First-principles data

formula  symmetry  system  method  remark  result  measured
trigonal Sc₄TiMnCo₆  P-3m1, no. 164  -  PBEsol+DMFT  -  computed E_gap 0.00 eV  -
cubic Ca₃ZnO  Pm-3m, no. 221  (110) in-plane biaxial strain of +1%  r²SCAN  -  cell volume per atom 22.5 A^3/atom  -
rhombohedral Sn₄SO₇  R3, no. 146  -  r2SCANh  -  computed E_gap 1.49 eV  -
tetragonal MnCoP₂  P4/mmm, no. 123  pressurized to 6 GPa  SCAN  -  N(E) within ~0.4 eV of E_F 0.709 states/eV per atom  -
tetragonal V₄AlSn  I422, no. 97  -  r²SCAN  -  N(E) within ~0.2 eV of E_F 0.872 states/eV per atom; G_H 30.84 GPa; aggregate Young's modulus Y (VRH) 86.13 GPa; c11 177.1 GPa; c12 134.4 GPa; c13 85.55 GPa  -
tetragonal Ge₃ZrO₈  P-42m, no. 111  -  HSE06  doubtful: it includes the strain energy of another functional's geometry  heat of formation -1.96 eV/atom  -
hexagonal YPd₂Mg₃  P6/mmm, no. 191  -  HSE06  -  computed E_gap 0.00 eV  -
orthorhombic Ba₂GaSe  Cmcm, no. 63  [100], [001] shear strain component = +4.5%  r²SCAN  -  N(E) within ~0.2 eV of E_F 0.609 states/eV per atom; E(ε) − E(0) 6.252 meV per atom; shearing stress (τ) 1.200 GPa  -
tetragonal UZn₂Ge₂  I4/mmm, no. 139  -  HSE06  -  N(E) within ~0.2 eV of E_F 0.274 states/eV per atom; DOS spin polarization near E_F 3.15 %; largest local spin magnetic moment μ_spin 2.307 Bohr magnetons  -
tetragonal HfCuSiAs  P4/nmm, no. 129  -  GGA-PBEsol  -  length of lattice vector a 3.622 angstrom; c 9.503 angstrom; density 9.193 g/cc; ⟨d_NN⟩ 2.571 angstrom  a = 3.634, c = 9.601 Å
hexagonal Hf₅Ga₄  P6₃/mcm, no. 193  -  GGA-PBEsol  -  B_0 125 GPa  -
orthorhombic CaLaIrZn  Amm2, no. 38  [001] axis strained uniaxially by -1.5%  GGA-PBEsol  -  cell volume per atom 23.5 A^3/atom  -
monoclinic FeCo₂Ni  P2/m, no. 10  -  AM05  doubtful: it includes the strain energy of another functional's geometry  heat of formation -0.01 eV/atom  -
monoclinic ZrSnS₂Se₂  Cm, no. 8  -  r2SCAN+D3(BJ)  -  density 4.832 g/cc; ⟨d_NN⟩ 2.584 angstrom; length of lattice vector a 13.69 angstrom; lattice parameter b 3.727 angstrom; c 6.555 angstrom; angle β between the conventional lattice vectors a and c 117.4 deg  -
Cu3In4  C2/m  -  SevenNet-0 (machine-learned potential)  -  B_0 68 GPa  -
Nb4GaC2P  P-6m2  at 1.5 GPa  GGA-PBEsol  -  computed E_gap 0.00 eV  -
orthorhombic Ru₄Cu  Immm, no. 71  -  MS-B86bl  -  N(E) within ~0.2 eV of E_F 1.002 states/eV per atom  -
orthorhombic Sr₂Cu₂O₅  Pbam, no. 55  -  PET-OMAD-S (machine-learned potential)  -  cell volume per atom 12.1 A^3/atom  -
NbIrSi  Imma  on the lattice of NbNiSi  optB88-vdW  -  N(E) within ~0.2 eV of E_F 0.583 states/eV per atom  -
alpha-B  -  [11-20] axis strained uniaxially by +1.6%  HSE06  -  computed minimum direct band gap 2.566 eV; orientationally averaged effective hole mass (harmonic average) 0.278 m₀; E(ε) − E(0) 2.402 meV per atom; axial stress under uniaxial loading (tensile positive) 6.672 GPa  B (amorphous): smallest direct gap = 2.08 eV (298 K, onset of direct absorption, tentative assignment, 0.37 um film, optical absorption); unstrained B (β-rhombohedral, R-3m): hole mass = 1.8 m_e
tetragonal Ta₄Os₂NiPdSn₄  I-4, no. 82  -  MACE-MPA-0 (machine-learned potential)  -  heat of formation -0.10 eV/atom  -
orthorhombic Sc₂TaMn₂  Cmmm, no. 65  -  r²SCAN  -  density 6.767 g/cc; ⟨d_NN⟩ 2.718 angstrom; length of lattice vector a 3.138 angstrom; lattice parameter b 19.35 angstrom; c 3.078 angstrom; average Mn-site bond length (13 nearest neighbors) 2.866 angstrom  -
monoclinic Au₂CdSiS₃Te  Cm, no. 8  -  B3LYP  -  computed minimum direct band gap 1.862 eV  -
monoclinic C₃H₉ClSi  P2₁/m, no. 11  pressurized to 2 GPa  rVV10  -  orientationally averaged effective hole mass (harmonic average) 1.540 m₀  -
monoclinic NiCu₆  C2/m, no. 12  [010] axis strained uniaxially by -0.75%  r²SCAN  -  first-shell Ni bond distance (max.) 2.522 angstrom; strain averaged over the two transverse directions 0.261 %  -
tetragonal In₂CS  I-42d, no. 122  [110] axis strained uniaxially by +4.5%  LDA  -  computed E_gap 0.65 eV  -
Nb3Al2Mo4  P-3m1  -  optB86b-vdW  -  N(E) within ~0.2 eV of E_F 0.659 states/eV per atom  -
LiH3NBr  P21  -  HSE06+D3  -  electron effective mass 0.44 m₀  -
BeTl2PbTe4  Fmm2  -  r²SCAN  -  density 7.344 g/cc; ⟨d_NN⟩ 2.821 angstrom; length of lattice vector a 11.95 angstrom; lattice parameter b 12.24 angstrom; c 21.08 angstrom; average Pb-site bond length (4 nearest neighbors) 2.921 angstrom  -
GeBr3  R-3  on the lattice of GeI3  r2SCAN+D3(BJ)  -  computed E_gap 3.05 eV  -
trigonal VNb₂CN₂  P-3m1, no. 164  fixed TaNb₂CN₂ cell  AM05  -  total magnetic moment per atom 0.21 μB/atom  -
cubic IrPd₃  Pm-3m, no. 221  fixed IrRh₃ cell  r²SCAN  -  G_H 113.7 GPa; aggregate Young's modulus Y (VRH) 304.3 GPa; c11 409.6 GPa; c12 265.3 GPa; c44 154.2 GPa; ν_H 0.338  -